Calculated properties

A 2D form of CoC₄N₂H₄Cl₂ [Cmmm] (2 ML) was studied in r²SCAN+rVV10, where its CBM depth below vacuum equals 4.41 eV. Within r²SCAN, CaRhSi [P4/nmm] is found to have a formation energy per atom of -0.89 eV atom⁻¹. Within r²SCAN+D3(BJ), HfTiSe₂Te₂ [Cm] is found to have a cell parameter a of 14.34 angstrom, a lattice parameter b of 3.756 angstrom, a unit cell dimension c of 6.528 angstrom, a mass density of 6.682 g cm⁻³, an avg. NN distance rNN of 2.654 angstrom and a β angle of the conventional unit cell of 115.3 degrees. Pt₂Pd₂Ni₅ (001) [C2/m] (11.0 Å thick film) was studied in PET-OMat-S (machine-learned potential), where its γ_surf equals 1.75 J/m^2. Within AM05, MgZn₂O₃ [P3̄m1] is found to have a calculated direct band gap of 1.974 eV. As measured, MgZn2O3 (alloy, P63mc) has a band gap of 3.99 eV (film, optical transmission). Within HSE06+D3(BJ), a 2D form of nickel diselenide (NiSe₂) [P3̄m1] (1 layer thick) (remark: doubtful: this k-mesh is coarse for a metal) is found to have an ionisation energy of 5.23 eV. Within HSE06, LiF₂H (101̄0) [R3̄m] (4.3 Å thick film) is found to have a calculated direct band gap of 7.495 eV. A neutral chromium-site vacancy in Ag₂Cr₃TaS₈ [R3̄m] (28-atom supercell) was studied in PBEsol (remark: doubtful: the moment doesn't fit the electron count, so bands are partly filled on this k-mesh), where its density of states N(E) averaged over approximately EF ± 0.4 eV equals 0.422 states/eV per atom, its spin polarization near EF equals 57.72 %, its net μ_spin per cell equals 12.15 μB and its maximum local spin moment equals 2.678 μB. Within HSE06, CsKMnCl4Br2 [I-4m2] is found to have a calculated band gap Eg of 1.39 eV. Al substituting for B in SrInB2O6 [R-3] (1 in 8) was studied in r²SCAN, where its substitution energy equals -0.21 eV. Within HSE06, BaSr₂Zn₄ (100) [Immm] (6.6 Å thick film) (remark: doubtful: it includes the strain energy of another functional's geometry) is found to have a γ_surf of 0.52 J/m^2. Within evGW@r²SCAN, Y₂TeSe₂ [C2/m] is found to have a calculated band gap Eg of 1.99 eV. Within MACE-MPA-0 (machine-learned potential), Y₄CuAg₃Se₈ [P3m1] is found to have a V/N of 26.1 Å3/atom. Within r²SCAN, a neutral germanium interstitial in Sn₄Ge₅Si₇ [Cm] (32-atom supercell) is found to have a density of states N(E) averaged over approximately EF ± 0.4 eV of 0.218 states/eV per atom. Within PBEsol, La₅Zn₄Al [P4/mmm] (remark: without LO-TO splitting) is found to have a maximum zone-center phonon frequency (no LO-TO splitting) of 202 1/cm. Within HSE12, substitutional gold on the rhodium site in Mg₄RhCu₃ [P4/mmm] (substitution level 1/4) is found to have a density of states N(E) averaged over approximately EF ± 0.4 eV of 0.290 states/eV per atom. Within TM, neutral antisite cobalt on the aluminum sublattice in Co₂CuAl₂ [I4/mmm] (25-atom supercell) is found to have a density of states N(E) averaged over approximately EF ± 0.4 eV of 0.707 states/eV per atom, a spin polarization near EF of -51.72 %, a net μ_spin per cell of 14.66 μB and a maximum local spin moment of 1.651 μB. Co2Sn3 [P63/mmc] was studied in r²SCAN, where its calculated band gap Eg equals 0.00 eV. Within r²SCAN+D3(BJ), BaAl₂Se₄ [Cccm] is found to have a V/N of 28.5 Å3/atom. Within r²SCAN, Pt₂Ni₃B₂ [C2/m] is found to have a cell parameter a of 8.019 angstrom, a lattice parameter b of 3.016 angstrom and a unit cell dimension c of 6.553 angstrom. Zr₃GeN [Cmcm] was studied in r²SCAN, where its cell parameter a equals 3.498 angstrom, its lattice parameter b equals 11.19 angstrom and its unit cell dimension c equals 8.637 angstrom. Ag₂TeS₃ (010) [Cc] (5.7 Å thick film) was studied in HISS+SOC, where its calculated direct band gap equals 3.001 eV. Within PBEsol+DMFT, NbSn3S8 [P3m1] is found to have a largest screened d-shell local moment in the paramagnetic phase of 0.278 μB and a largest instantaneous d-shell magnetic moment of 1.693 μB. The (100) surface of LaZnRhGe2 [I-4m2] (6.2 Å film) was studied in r²SCAN, where its γ_surf equals 1.30 J/m^2.